AsGaSZn in R3m was studied in HSE06 with spin-orbit coupling where it matters, averaged at 300 K, over all directions, where its mean hole mass in HSE06 equals 0.30 mₑ.

The (11-20) surface of Pd2ZrGe in P63/mmc (slab: large) was studied in DFT (r2SCAN), where its adsorption energy of H by r2SCAN equals -0.82 eV.

Within hybrid DFT (HSE06), Pt11S24Si in R-3 is found to have a computed band gap of 1.11 eV.

Within DFT (r2SCAN), the titanium nitride Ti3N2 in Immm is found to have an adsorption energy of H by r2SCAN of -0.82 eV.

Within the study of a magnetic slab (r²SCAN), the manganese iron boride MnFeB3 in Cmcm is found to have a rise of the most magnetic element's moment at the face of 0.30 μB.

wurtzite ZnTe in P63mc was studied in DD-r²SCANH with spin-orbit coupling, where its computed band gap equals 2.26 eV. As measured, ZnTe (P63mc) has a band gap of 2.3 eV (nanostructure, micro-photoluminescence of single nanowires at room temperature).

Within DFT (r2SCAN), the scandium zirconium phosphide ScZrP in Pnma is found to have a density of 5.07 g/cm³, an energy above competing phases of 57 meV/atom, a cohesive energy of 5.52 eV/atom and a states at Fermi level of 0.63 per eV per atom.

The fluorine interstitial (F_i) in barium calcium oxide Ba2CaO3 in P-3m1 was studied in the study of a defect (r²SCAN, against HSE06's band edges, with one trapped carrier's self-interaction removed), where its defect's formation energy in mid-gap, under the growth that favours it equals 1.52 eV and its mid-gap cost of interstitial F from its element equals -2.54 eV.

A (010) slab of β-NaFeO2-type zinc germanium dinitride (against: GaN) was studied in band alignment in G0W0 (on r²SCAN's bands), where its barrier for electrons from GaN by G0W0 equals -0.42 eV, its barrier for holes from GaN by G0W0 equals 0.37 eV and its limiting barrier from GaN by G0W0 equals -0.42 eV.

Within G0W0 from r²SCAN, with the vacuum from r²SCAN, a (010) slab of barium aluminum hydride BaAlH5 in Pmn21 is found to have an electron affinity by G0W0 of 2.75 eV and an ionisation energy by G0W0 at the most stable face of 8.11 eV.

L21 GaNbNi2 was studied in DFT (r2SCAN), where its volume equals 13.1 Å³ per atom.

Within r²SCANh, the copper zinc nickel oxide CuZn3Ni36O40 in P-1 is found to have a computed band gap of 2.13 eV.

Ni on Al's site in Y4Al4O11 in P1 was studied in the study of a defect (r²SCAN, along one configuration coordinate), where its width of the defect's emission band at half its height, at 300 K equals 0.66 eV and its defect's Huang-Rhys factor equals 32.0.

Within DFT (r2SCAN), a (102) slab of Ag2HgSe4Si in I-42m is found to have a surface energy of 0.30 J/m².

Within r²SCAN+U, scaled to measurement, calcium titanium trioxide in R-3 is found to have an energy of Mn²⁺'s emission from r2SCAN+U of 1.95 eV.

the barium bismuth tungsten oxide Ba7BiW16O48 in P1 was studied in r²SCAN+U, where its formation energy equals -2.37 eV per atom.